DFT results

- NbMoTe4 (space group P-3m1), +2% biaxial strain in the (0001) plane: r2SCAN+rVV10 volume 27 Å³/atom
- ScTiMn2 (space group P4/mmm, No. 123): r²SCAN (remark: doubtful) volume 17 Å³/atom
- butter of arsenic (space group R-3, No. 148), at 6 GPa: HSE06+D3 volume 22 Å³/atom
- Hf2CrIr (space group P4/mmm, No. 123): SevenNet-0 (machine-learned potential) volume 17 Å³/atom
- C6H10Cl4N4Pt (space group P-1, No. 2), at 1.5 GPa: r2SCAN+D3(BJ) volume 11 Å³/atom [observed: C6H10Cl4N4Pt (P-1) at ambient pressure: volume = 12.77 Å³/atom (293 K, diffraction)]
- PbTiGeO5 (space group C2/c, No. 15), at 8 GPa: PET-OMAD-S (machine-learned potential) volume 12 Å³/atom
- C29H23OP (space group Cc, No. 9), at 0.5 GPa: rVV10 volume 10 Å³/atom [observed: C29H23OP (Cc) at ambient pressure: volume = 10.57 Å³/atom (273 K, diffraction)]
- Tl2SrZn2S4 (space group C2/m, No. 12): r²SCAN volume 26 Å³/atom
- Ti4PdCu (space group Cmmm, No. 65): r²SCAN volume 16 Å³/atom
- Cu3AgZn2Si2Te8 (space group C2, No. 5): PET-OMAD-S (machine-learned potential) volume 27 Å³/atom
- NbCrPt6 (space group P4/mmm, No. 123): r²SCAN volume 15 Å³/atom
- Hf2NbSnS8 (space group P2/m, No. 10), uniaxial [001] strain of -1%: HSE06+D3(BJ) volume 20 Å³/atom
- Ti8NiZn3 (space group P4/mmm, No. 123): PET-OMat-S (machine-learned potential) volume 16 Å³/atom
- B19 MoRh: SevenNet-0 (machine-learned potential) volume 15 Å³/atom
- dibismuth tetroxide (space group C2/c, No. 15), biaxial ε_∥ = +1%, (001) plane: PBEsol volume 14 Å³/atom [observed: unstrained BiO2 (C2/c): volume = 13.98 Å³/atom (diffraction)]
- Na2SnCl6 (space group Fm-3m): BLYP volume 29 Å³/atom